First-principles data

[GGA-PBEsol] 8H-SiC (P63mc, no. 186), [0001] axis strained uniaxially by -1.5% (remark: without LO-TO splitting): highest Γ-point phonon frequency = 962 cm-1; vs experiment: unstrained SiC (3C (zinc blende), F-43m): highest zone-centre phonon = 797.5 cm⁻¹ (292 K, FTIR reflectance)
[GGA-PBEsol] Cd3Zn2S3Se2 (R3m, no. 160): incompressibility = 61 GPa
[Stillinger-Weber (force field)] ZnCd3Te3S (Pmm2, no. 25), uniaxial strain ∥ [001]: +2%, transverse dimensions constant (remark: without LO-TO splitting): highest Γ-point phonon frequency = 385 cm-1
[MACE-MPA-0 (machine-learned potential)] RhNaRb2H6 (P-3m1, no. 164): average volume per atom = 17.4 Å³ per atom
[rSCAN] Cd2Ru (P4/mmm, no. 123): average volume per atom = 21.3 Å³ per atom
[GW (G₀W₀@HSE06)] PbLaSbO6 (P312, no. 149), at 15 gigapascals: calculated direct gap E_g,dir = 4.962 eV
[vdW-DF3-opt1] ZrSc2ZnN4 (I-4, no. 82): formation energy from the elements = -1.45 eV/atom
[r²SCAN] CdBa2O3 (Immm, no. 71): calculated density = 6.588 g/cm^3, mean distance to the closest neighbouring atom = 2.506 Å, cell length a = 3.662 Å, lattice parameter b = 5.371 Å, cell parameter along the c axis = 11.15 Å, ⟨d⟩ from the Ba site to its 6 NNs = 2.704 Å
[r²SCAN] AuSr2As (Fm-3m, no. 225), fixed Ba2AuAs cell (remark: without LO-TO splitting): highest Γ-point phonon frequency = 103 cm-1
[optB88-vdW] Al6Cu2RhPt3 (I4mm, no. 107), +2% equibiaxial strain in (001): calculated band-gap energy = 0.00 eV
[r²SCAN] GaInZr6 (Pm-3, no. 200): electron-phonon mass enhancement parameter λ = 0.634, electronic MFP λ_e (T = 300 K) = 2.842 nm
[LDA] Zn2AuMgSe4 (I-42m, no. 121), +2.4% equibiaxial strain in (001): D(E) averaged from about 0.2 eV below to about 0.2 eV above E_F = 0.667 states/eV per atom
[PET-OMat-S (machine-learned potential)] NbAsO5 (P4/n): orientation-averaged phonon thermal conductivity at 300 K = 6.984 W/m·K, κ_ph(300 K) perpendicular to the c axis = 8.230 W/m·K, phonon thermal conductivity along the c-axis at 300 K = 4.490 W/m·K, average lattice thermal conductivity of the isotopically pure crystal at 300 K = 6.991 W/m·K
[Stillinger-Weber (force field)] sphalerite-type CdTe, -2% equibiaxial strain in (111): strain energy E_s = 7.117 meV per atom, ⟨σ_∥⟩ (tension positive) = -1.714 GPa
[HISS] TaGaO4 (Cmmm, no. 65): transverse acoustic velocity v_T in polycrystalline form = 3.839 km s⁻¹, θ_D from the mean sound velocity = 577.9 K
[GGA-PBEsol] YRhTe (F-43m): min. optical phonon freq. at Γ (imag. as negative) = 149.6 cm-1
[GGA-PBEsol] BiSnInAu3 (R3, no. 146): D(E) averaged from about 0.2 eV below to about 0.2 eV above E_F = 0.419 states/eV per atom
[GGA-PBEsol] AgPtPd2 (P4/mmm, no. 123): incompressibility = 194 GPa
[r²SCAN+SOC] IrAg7 (Fm-3m): average volume per atom = 16.7 Å³ per atom
[MS2] HgNa2SiS4 (I-42m, no. 121): conduction-band effective mass = 0.27 mₑ
[GGA-PBEsol] InAgSiS4 (I-4, no. 82): elastic tensor component C13 = 27.54 GPa, elastic tensor component C33 = 52.34 GPa, elastic tensor component C44 = 26.20 GPa, VRH Poisson's ratio = 0.259, v_L (polycrystal) = 3.947 km s⁻¹, transverse acoustic velocity v_T in polycrystalline form = 2.250 km s⁻¹
[WC] Al2GaAs3 (C222, no. 21): harmonic average of the effective mass of holes over crystal directions = 0.179 mₑ
[r²SCAN+D3(BJ)] Ga2In2S3Se (Cm, no. 8): conduction-band effective mass = 0.19 mₑ
[evGW0@r²SCAN] β-GaS: calculated direct gap E_g,dir = 3.371 eV; vs experiment: smallest direct gap = 2.92 eV (modulated reflectance at room temperature)
[GGA-PBEsol] PdIn2 (R-3m): formation energy from the elements = -0.24 eV/atom
[GGA-PBEsol] TiMo2Co (Imm2): magnetization M = 0.29 μB per atom
[r²SCAN] SnRbH (Ama2, no. 40): transverse acoustic velocity v_T in polycrystalline form = 1.470 km s⁻¹, θ_D from the mean sound velocity = 155.4 K
[GGA-PBEsol] Y3Fe2In (P4/mmm): calculated density = 6.479 g/cm^3, mean distance to the closest neighbouring atom = 2.963 Å, cell length a = 3.406 Å, cell parameter along the c axis = 10.90 Å, ⟨d⟩ from the In site to its 14 NNs = 3.382 Å
[PET-MAD-S 1.6 (machine-learned potential)] In2S (P-3m1, no. 164): average volume per atom = 26.1 Å³ per atom
[r²SCAN+D3(BJ)] RbMg4P2As (P4/mmm): formation energy from the elements = -0.79 eV/atom
[rMS-RPBEl] In6Zr (Fm-3m, no. 225): average volume per atom = 25.4 Å³ per atom
[r²SCAN+SOC] SnRbH2 (C2, no. 5), fixed RbGeH2 cell: calculated band-gap energy = 2.22 eV